Simulation summary

Q: What does r2SCAN0 give for orthorhombic SrZn2O3 (Immm)?
A: The theoretical band gap is 4.2 eV.

Q: What does DFT-PBEsol give for CaMg2Bi2 (P-3m1) (temperature: 300)?
A: The lattice thermal conductivity in its best direction at 300 K by the Boltzmann equation in PBEsol is 4.19 W/(m K), the mean lattice thermal conductivity with one isotope of each element at 300 K by the Boltzmann equation in PBEsol is 3.98 W/(m K), the share of the heat-carrying phonons' scattering that is by four-phonon collisions at 300 K by the Boltzmann equation in PBEsol is 13.7 %, the free path beyond which half of the heat is carried at 300 K by the Boltzmann equation in PBEsol is 40.0 nm, the lattice thermal conductivity along a at 300 K by the Boltzmann equation in PBEsol is 3.84 W/(m K) and the lattice thermal conductivity along b at 300 K by the Boltzmann equation in PBEsol is 3.84 W/(m K).
Experiment gives it a thermal conductivity of 2.9 W/(m K) (polycrystal, 302 K, less the electrons' part).

Task: estimate the r2SCAN+rVV10 result for calcite-type FeBO3 (R-3c).
Answer: formation energy -2.2 eV per atom

Task: estimate the DFT-r2SCAN result for triclinic K4MgMo3O12 (P-1).
Answer: net magnetic moment 0.0 μB per atom

Q: What does r2SCAN, for the best-conducting or the mean polarisation give for FeCo7 (Fm-3m)?
A: The energy of the lowest plasmon for the best-conducting or the mean polarisation is 12.02 eV.

Q: What does DFT-r2SCAN give for tetragonal FeGaAl (I4mm)?
A: The bulk modulus is 123 GPa.

Task: estimate the r2SCAN, with independent particles result for tetragonal Ru2Al3 (I4/mmm) (gap: HSE06, wavelength: 193, period: 100, width: 30, height: 150).
Answer: film's refractive index n at 193 nm 2.60 and film's extinction coefficient k at 193 nm 2.16

Task: estimate the r2SCAN+rVV10 with independent particles and HSE06's gap, at long wavelengths result for monoclinic InSbSe (Pm).
Answer: long-wave birefringence by independent particles 0.199 and long-wave refractive index by independent particles 2.92